{"compound": "tetragonal CuBS2", "space_group": "I-42d, #122", "system": "(100)-plane biaxial strain: +1.6%", "method": "DFT (r2SCAN)", "volume per atom [Å^3/atom]": 14}
{"compound": "tetragonal ZrHg2Sb", "space_group": "I-4m2, #119", "method": "DFT-PBEsol", "volume per atom [Å^3/atom]": 22}
{"compound": "XeBr4", "space_group": "I4/m", "system": "at 4 GPa", "method": "HSE06+D3(BJ)", "volume per atom [Å^3/atom]": 30}
{"compound": "hexagonal TiCu7", "space_group": "P-6m2, #187", "method": "DFT (r2SCAN)", "volume per atom [Å^3/atom]": 12}
{"compound": "monoclinic strontium mononitride", "space_group": "C2/m, #12", "method": "DFT-PBEsol", "volume per atom [Å^3/atom]": 21}
{"compound": "cubic NbMnNiAl", "space_group": "F-43m, #216", "method": "OFR2", "volume per atom [Å^3/atom]": 13}
{"compound": "orthorhombic vanadium oxytrifluoride", "space_group": "Aem2, #39", "method": "vdW-DF3-opt1", "volume per atom [Å^3/atom]": 12, "experiment": "VOF3 (P21/c): volume 13.02 Å³/atom (183 K, diffraction)"}
{"compound": "tetragonal Ti4MoGa", "space_group": "P4/mcc, #124", "method": "MACE-MPA-0 (machine-learned potential)", "volume per atom [Å^3/atom]": 17}
{"compound": "BaAg2ZrTeS2Se", "space_group": "P1", "method": "DFT-PBEsol", "volume per atom [Å^3/atom]": 27}
{"compound": "triclinic C4H5F3O3", "space_group": "P-1, #2", "system": "4.5 GPa", "method": "rVV10", "volume per atom [Å^3/atom]": 8, "experiment": "C4H5F3O3 (P-1) at ambient pressure: volume 9.98 Å³/atom (100 K, diffraction)"}
{"compound": "tetragonal Zr3B2", "space_group": "P4/mbm, #127", "method": "r²SCAN+SOC", "volume per atom [Å^3/atom]": 15}
{"compound": "Ir5NiSi6", "space_group": "C2/m", "method": "DFT-PBEsol", "volume per atom [Å^3/atom]": 13}
{"compound": "tetragonal Y2BiO2", "space_group": "I4/mmm, #139", "method": "DFT (r2SCAN)", "volume per atom [Å^3/atom]": 20}
{"compound": "trigonal Pt2Ni3Pb4", "space_group": "P3m1, #156", "system": "(0001)-plane biaxial strain: -0.75%", "method": "DFT-PBEsol", "volume per atom [Å^3/atom]": 18}
{"compound": "Np", "space_group": "P4/nmm", "method": "CHGNet 0.3.0 (machine-learned potential)", "volume per atom [Å^3/atom]": 19, "experiment": "Np (Pnma): volume 19.22 Å³/atom (diffraction)"}
{"compound": "monoclinic La2Pd2Au3", "space_group": "C2/m, #12", "system": "(010)-plane biaxial strain: -1.5%", "method": "DFT-PBEsol", "volume per atom [Å^3/atom]": 21}
{"compound": "monoclinic ordered GeS0.25Se0.25Te0.5", "space_group": "C2/m, #12", "method": "AM05", "volume per atom [Å^3/atom]": 23}
{"compound": "triclinic Mg3HgZn2S6", "space_group": "P1, #1", "system": "P1 site ordering, fraction of unlike pairs = 50%", "method": "PET-MAD-S 1.6 (machine-learned potential)", "volume per atom [Å^3/atom]": 22}
{"compound": "monoclinic In3BN2As2", "space_group": "Cm, #8", "method": "SevenNet-l3i5 (machine-learned potential)", "volume per atom [Å^3/atom]": 18}
{"compound": "Co2AgNi", "space_group": "P4/mmm", "method": "SOGGA11", "volume per atom [Å^3/atom]": 13}
{"compound": "monoclinic C10H10Br6IN2P", "space_group": "C2/m, #12", "system": "1 GPa", "method": "PET-MAD-S 1.6+D3(BJ) (machine-learned potential)", "volume per atom [Å^3/atom]": 15}
{"compound": "Zn3CdHgSeTe4", "space_group": "Pm", "system": "-1.5% uniaxial strain along [010]", "method": "SevenNet-l3i5 (machine-learned potential)", "volume per atom [Å^3/atom]": 31}
{"compound": "triclinic C12H24P2Te2", "space_group": "P-1, #2", "method": "rVV10", "remark": "doubtful: the cells may differ in a second way, such as a distortion that only some of them made, so their differences needn't come from the stated change", "volume per atom [Å^3/atom]": 10}
{"compound": "tetragonal Hf2MnCdC", "space_group": "P4/mmm, #123", "method": "SevenNet-l3i5 (machine-learned potential)", "volume per atom [Å^3/atom]": 16}
{"compound": "monoclinic NiV2S4", "space_group": "C2/m, #12", "method": "DFT-PBEsol", "volume per atom [Å^3/atom]": 14}
{"compound": "hexagonal Sr3Sb2P", "space_group": "P-62m, #189", "method": "DFT-PBEsol", "volume per atom [Å^3/atom]": 33}
{"compound": "tetragonal CaBi2S4", "space_group": "I422, #97", "method": "MS2", "volume per atom [Å^3/atom]": 25}
{"compound": "cubic perovskite BaNbO3", "system": "(110)-plane biaxial strain: +1%", "method": "DFT-PBEsol", "volume per atom [Å^3/atom]": 14, "experiment": "unstrained BaNbO3 (Pm-3m): volume 13.18 Å³/atom (diffraction)"}
{"compound": "orthorhombic GeNiSi", "space_group": "Pnma, #62", "method": "DFT (r2SCAN)", "volume per atom [Å^3/atom]": 14}
{"compound": "triclinic ZrTa3Pt2Ge4", "space_group": "P1, #1", "system": "P1 site ordering, fraction of unlike pairs = 44%", "method": "DFT (r2SCAN)", "volume per atom [Å^3/atom]": 17}
{"compound": "IrRu8", "space_group": "I4/mmm", "method": "DFT (r2SCAN)", "volume per atom [Å^3/atom]": 14}
{"compound": "rhombohedral Cr3MnSe8", "space_group": "R-3m, #166", "method": "r²SCAN+rVV10", "volume per atom [Å^3/atom]": 21}